Within GW (G0W0 from PBE), cubic cadmium difluoride is found to have a theoretical smallest valence-to-conduction band gap at the same k-point of 6.208 eV. Experimentally, CdF2 (Fm-3m) has a smallest direct gap of 8.4 eV.